Calculated properties

According to DFT (r2SCAN), Lu3BiO6 in Ia-3 has a shear modulus μ of 63 GPa and a Young's modulus of 167 GPa.

According to r²SCAN+rVV10, Pa2GeO6 in P-1 has a total magnetic moment per atom of 0.00 μB/atom.

According to r²SCAN+rVV10, HgBeTe2 in Pna21 has a volume of 27.7 Å³/atom.

According to DFT (r2SCAN), CrPO4 in C2/m has a bulk modulus B of 182 GPa.

According to DFT (r2SCAN), MnFeCo2Al4 in R-3m has a bulk modulus B of 150 GPa.

According to hybrid DFT (HSE06), BaY2F8 in C2/m has a calculated E_gap of 9.50 eV.

According to r²SCAN+rVV10, a (13-41)-oriented surface of KBa6SrBi3Te3 in R3 has a surface energy σ of 0.61 J/m2.

According to DFT (r2SCAN), BePdCl6 in P1 has a volume of 25.0 Å³/atom.

At the DFT (r2SCAN) level, Ir8Ge7B in Pm shows an E_form of -0.23 eV/atom.

According to DFT (r2SCAN), Ti5RuSb2 in I4/mcm has a volume of 18.0 Å³/atom.

At the DFT (r2SCAN) level, B2 RhZn shows an E_form of -0.43 eV/atom.

According to DFT (r2SCAN), SmRuGe in Pnma has a density ρ of 9.31 g/cm³, a ΔE vs. competing phases of 58 meV/atom and a total density of states (TDOS) at EF of 0.66 per eV per atom.

According to r²SCAN+rVV10, GaGeSe in R-3m has a density ρ of 5.09 g/cm³ and a cohesive energy of the solid of 3.71 eV/atom.

According to r²SCAN+rVV10, the (001) surface of Na2SrTeI2 in I4/mmm (against: InP) has an ionization potential (semilocal DFT) of 4.90 eV and an electron affinity (semilocal DFT) of 2.12 eV.

At the DFT (r2SCAN) level, MgIr2Al in P4/mmm shows a bulk modulus B of 196 GPa.

At the DFT (PBEsol) level, Cs2Zr9Ru12Al5Sb2 in P-4m2 shows a surface energy of the most stable facet and termination of 0.04 J/m2 and a WF of the most easily formed facet in its most stable termination of 1.22 eV.

According to DFT (r2SCAN), CeZr5N8 in Pmn21 has a total magnetic moment per atom of 0.00 μB/atom.

According to DFT (r2SCAN), BeS in P42/mnm has a total magnetic moment per atom of 0.00 μB/atom.

According to DFT (r2SCAN), Ta26Cu in Im-3m (spin-restricted) has an E_form of 0.03 eV/atom.

According to DFT (r2SCAN), a (001)-oriented surface of Th8Zn5Ga3Si10 in Amm2 has a r2SCAN E_ads(H2, molecular) of -0.13 eV.

According to DFT (r2SCAN), a (102)-oriented surface of Sc2Ge2O7 in P41212 has a surface energy σ of 1.25 J/m2.

According to r²SCAN+rVV10, Ba2ScRuAsO3 in P4/nmm has a volume of 17.8 Å³/atom.

At the a Pourbaix diagram (r²SCAN+rVV10, with tabulated energies of ions and oxides) level, PdCu2Be6 in I41/amd (pH: 1) shows a Gibbs free energy relative to the stable Pourbaix phases at 0.6 V and pH 1 of 3.49 eV/atom, a proportion of atoms other than O and H forming aqueous or gaseous species at 0.6 V and pH 1 of 89 % and a Pilling–Bedworth ratio for the O-containing solids formed at pH 1 and 0.6 V of 0.0.

At the r²SCAN+rVV10 level, Ga3AsTe2Se in Pmm2 shows a volume of 27.1 Å³/atom.

At the DFT (r2SCAN) level, Tl2O in Immm shows a total magnetic moment per atom of 0.00 μB/atom.

At the DFT (r2SCAN) level, SrSi2 in P6/mmm shows an E_form of -0.36 eV/atom. Experiment gives SrSi2 (I41/amd) a formation enthalpy of -120.9 kJ/mol (298 K, Knudsen effusion mass spectrometry and weight loss).

According to r²SCAN+U, KLiMnAs2O6 in P21 has an E_form of -1.83 eV/atom.

At the rev-vdW-DF2 level, BiTe2 in R-3m shows a volume of 33.7 Å³/atom.

According to r²SCAN+rVV10, tetragonal BiOCl in P4/nmm has a density ρ of 7.75 g/cm³, a ΔE vs. competing phases of -119 meV/atom and a cohesive energy of the solid of 3.71 eV/atom. When BiOCl (P4/nmm) is measured, the density is 7.5 g/cm³ (bismoclite).

At the DFT (r2SCAN) level, LiZr2Zn3 in R-3m shows a bulk modulus B of 92 GPa.

At the DFT (r2SCAN) level, Ti2ZnO in P63/mmc shows an E_form of -1.42 eV/atom.

At the DFT (r2SCAN) level, a (001)-oriented surface of AuVO4 in P4/n shows a surface energy σ of 0.03 J/m2.